r2SCAN gives LiNbO3-type ZnSnO3 [R3c] a hydrogenic donor ionization energy E<sub>D</sub> of 15.9 meV, an effective donor Bohr radius a<sub>D</sub> of 29.7 Å and a static relative permittivity ε<sub>r</sub> screening a point charge of 15.2.
r2SCAN gives magnesite (CMgO<sub>3</sub>) [#167] a rigidity modulus of 72 GPa and a tensile modulus of 179 GPa. When it is measured, the shear modulus is 68 GPa (Voigt-Reuss-Hill average of ultrasonic constants) and the Young's modulus is 169.7 GPa (magnesite).
r2SCAN gives B<sub>6</sub>Cr<sub>2</sub>Pa [#71] a formation energy from the elements of -0.61 eV atom⁻¹.
the study of adsorption in HSE06+D4 (starting from r2SCAN+rVV10's structures) gives BiKO<sub>2</sub>(010) [#15] a CO adsorption energy (HSE06+D4) of -0.49 eV.
r2SCAN+rVV10 gives O<sub>4</sub>PbZr [#13] a rigidity modulus of 59 GPa and a tensile modulus of 156 GPa.
the study of adsorption in BEEF-vdW (on RPBE's structures) predicts that Ir<sub>2</sub>La<sub>2</sub>Si(11-1) [#15] (slab: large) has a σ<sub>BEEF</sub>-vdW(ΔE<sub>ads</sub>(C)) of 0.24 eV, a σ<sub>BEEF</sub>-vdW(ΔE<sub>ads</sub>(O)) of 0.46 eV and a Bayesian error estimate (BEEF-vdW) for the difference in carbon and oxygen adsorption energies of 0.62 eV.
r2SCAN predicts that B<sub>2</sub>NiTa [#62] has a formation energy from the elements of -0.67 eV atom⁻¹.
r2SCAN gives Li5Ti7O16 [Pnnm] a calculated band-gap energy of 0.07 eV.
r2SCAN gives Pd<sub>2</sub>ScZn [#139] a rigidity modulus of 52 GPa and a tensile modulus of 139 GPa.
r2SCAN predicts that GeV<sub>7</sub> [#200] has a magnetic moment of 0.00 μ_B/atom.
r2SCAN, against HSE06's band edges gives a Sb atom occupying a W lattice site (SbW) in O<sub>3</sub>W [#57] a donor ionisation energy (E<sub>C</sub> − E<sub>D</sub>) of 2.03 eV, an acceptor ionization energy of 0.87 eV, an ionization energy of the deepest defect level, measured from the nearer band edge of 0.87 eV, a defect PL peak position of 0.95 eV and a classical capture barrier height in the configuration coordinate diagram of 0.20 eV.
r2SCAN gives BiNbO<sub>6</sub>Ti [#33] a mass density of 6.67 g/cc, an E<sub>hull</sub> (compound itself excluded from the hull) of 12 meV atom⁻¹ and an E<sub>coh</sub> per atom of 6.02 eV atom⁻¹.
r2SCAN predicts that Cu3Mo2O9 [Pnma] has a rigidity modulus of 29 GPa and a tensile modulus of 75 GPa.
r2SCAN predicts that TiIrGe [Pnma] has a mass density of 11.36 g/cc, an E<sub>hull</sub> (compound itself excluded from the hull) of -74 meV atom⁻¹, an E<sub>coh</sub> per atom of 5.99 eV atom⁻¹ and a DOS at E<sub>F</sub> of 0.77 per eV per atom.
r2SCAN+rVV10 predicts that Bi<sub>2</sub>O<sub>6</sub>W(010) [#41] (against: GaAs) has a semilocal ionization energy of 7.56 eV and an electron affinity χ from a semilocal functional of 5.25 eV.
r2SCAN predicts that PbPt<sub>2</sub>Tb<sub>2</sub> [#127] has an average volume per atom of 22.5 Å³ per atom.
G0W0 from r2SCAN predicts that As<sub>2</sub>MoO<sub>6</sub> [#41] has a calculated E<sub>g</sub> (G0W0) of 3.33 eV.
r2SCAN gives the (010) surface of Ba5Ga4Se10 [C2] an E<sub>surf</sub> of 0.36 J m⁻².
r2SCAN+rVV10 predicts that Ag<sub>7</sub>CoS<sub>8</sub>Sb<sub>8</sub> [#1] has an average volume per atom of 25.7 Å³ per atom.
r2SCAN+rVV10 predicts that TmMg2Sn [P4/mmm, no. 123] (remark: 4f moments left out) has a magnetic moment of 0.00 μ_B/atom.
r2SCAN+rVV10 predicts that Mo<sub>3</sub>RaTe<sub>3</sub> [#176] has a formation energy from the elements of -0.70 eV atom⁻¹.
r2SCAN predicts that CrIr<sub>7</sub> [#225] has a bulk modulus of 345 GPa.
r2SCAN predicts that Al<sub>2</sub>Hf<sub>6</sub>Ni [#189] has a magnetic moment of 0.00 μ_B/atom.
r2SCAN gives CaO<sub>5</sub>Sr<sub>4</sub>(310) [#87] an E<sub>surf</sub> of 0.64 J m⁻².
r2SCAN gives TlC<sub>4</sub>N<sub>4</sub>H<sub>2</sub> [#15] a rigidity modulus of 5 GPa and a tensile modulus of 13 GPa.
r2SCAN+rVV10 predicts that AsCs<sub>2</sub>Na<sub>2</sub>(0001) [#166] has a work function of 2.42 eV.
r2SCAN gives MnPd3Cu4 [P4/mmm] a mass density of 9.85 g/cc, an E<sub>hull</sub> (compound itself excluded from the hull) of 62 meV atom⁻¹, an E<sub>coh</sub> per atom of 4.06 eV atom⁻¹ and a DOS at E<sub>F</sub> of 0.36 per eV per atom.
r2SCAN+rVV10 gives MgSn2Sb2 [Cmc21] an average volume per atom of 28.5 Å³ per atom.
G0W0 from r2SCAN predicts that ZnAlPSe [Pmn21] has a calculated E<sub>g</sub> (G0W0) of 3.24 eV.
r2SCAN predicts that the DyNiGe2(111) surface [Cmcm] (without spin polarization) has an E<sub>surf</sub> of 1.23 J m⁻².
r2SCAN gives BiMo<sub>16</sub>W<sub>15</sub> [#216] an average volume per atom of 16.0 Å³ per atom.
r2SCAN predicts that Hf4Al3C6 [P63/mmc] has a calculated band-gap energy of 0.00 eV.